Calculated properties

At the HSE06 level, Lu2In3Ga3N8 (space group P3m1) shows a calculated lowest direct band-gap energy E_dir of 1.586 eV.
Experimentally, MgTiO3 (R-3) has a volume of 10.25 Å³/atom (diffraction). According to PET-OMat-S (machine-learned potential), geikielite (MgTiO3) (space group R-3) has a V/N of 10.5 Å^3/atom.
At the r²SCAN-L level, Ta3ZrN4 (space group P-6m2) (same cell size and shape as Ta3NbN4) shows a density of states N(E) averaged over approximately EF ± 0.2 eV of 0.269 states/eV per atom.
According to r²SCAN+rVV10, Ge2SO3 (space group P2_1) has an orientationally averaged effective hole mass (harmonic average) of 3.050 m0 and a ΔE_mix vs. P41212 GeO2 and P41212 GeS2 of 36.48 meV/atom.
At the PET-MAD-S 1.6 (machine-learned potential) level, CsKScInCl6 (space group R3) shows a formation enthalpy of -2.12 eV/atom.
At the HSE12s level, Zr2Nb2AlGa (space group Cmcm) shows a calculated band gap of 0.00 eV.
At the MS1 level, RhAl5 (space group P-62m) shows a V/N of 15.1 Å^3/atom.
At the r²SCAN+rVV10 level, graphane (CH) (space group P-3m1) shows a calculated band gap of 3.89 eV.
According to rVV10, Li2HfI6 (space group R-3) has an average electron effective mass of 1.54 m0.
At the WC level, KLiTe (space group P-6m2) (remark: doubtful) shows an orientationally averaged effective hole mass (harmonic average) of 1.335 m0.
According to r²SCAN+SOC, Sn3Si4C3 (space group R3m) ((0001)-plane biaxial strain: +3%) has a calculated band gap of 0.00 eV.
According to HSE12s, SrSiNb2O8 (space group C2/m) has a bulk elastic modulus of 63 GPa.
According to DD-PBE0, Ba3SeTe2 (space group P-3m1) (same cell size and shape as Pb3SeTe2) has a calculated lowest direct band-gap energy E_dir of 1.997 eV.
At the AM05 level, TaSiC2 (space group P63mc) (remark: doubtful: it includes the strain energy of another functional's geometry) shows a formation enthalpy of 0.12 eV/atom.
At the PBEsol level, In2GaN3 (space group P-3m1) ((0001)-plane biaxial strain: +1%) shows a V/N of 11.7 Å^3/atom.
At the DD-r²SCANH level, SrAg2S2 (space group P-3m1) shows a calculated lowest direct band-gap energy E_dir of 2.241 eV.
At the TM level, RbKAu2C4 (space group I4/mmm) shows a calculated band gap of 1.86 eV.
According to PBEsol, K2ZrTeO6 (space group Fm-3m) has a VRH shear modulus G of 109.4 GPa, a Young's modulus (Voigt–Reuss–Hill average) of 268.3 GPa, a C11 of 363.2 GPa, a C12 of 63.83 GPa and a C44 of 88.47 GPa.
According to MACE-MPA-0 (machine-learned potential), BaRhAg2 (space group R-3m) has a lowest optical-branch frequency at the BZ center (negative for an imaginary mode) of 44.73 1/cm.
According to PBEsol, MgZrGa6 (space group P4/mmm) has a C33 of 139.2 GPa, a C44 of 37.49 GPa, a VRH Poisson's ratio of 0.300, a longitudinal sound speed in the polycrystalline material of 4.489 km/s, a transverse acoustic velocity vT in polycrystalline form of 2.398 km/s and a Debye temperature from elastic constants of 310.2 K.
At the rVV10 level, WTiS2Se2 (space group R3m) (on the lattice of WSnS2Se2) shows a lowest optical-branch frequency at the BZ center (negative for an imaginary mode) of 17.59 1/cm.
According to r2SCAN, AlSc4Zr (space group P4/mmm) has a phonon contribution to the basal-plane electrical resistivity at 300 K of 77.10 μΩ cm, a c-axis resistivity due to electron-phonon scattering at 300 K of 134.4 μΩ cm, a total EPC strength λ of 0.565 and an electronic mean free path at T = 300 K of 2.037 nm.
According to Stillinger-Weber (force field), Cd3STe2 (space group Imm2) has a V/N of 30.7 Å^3/atom.
According to HSE06, BaPtInSn2 (space group Imm2) (-0.8% biaxial strain in the (001) plane) has a V/N of 26.8 Å^3/atom.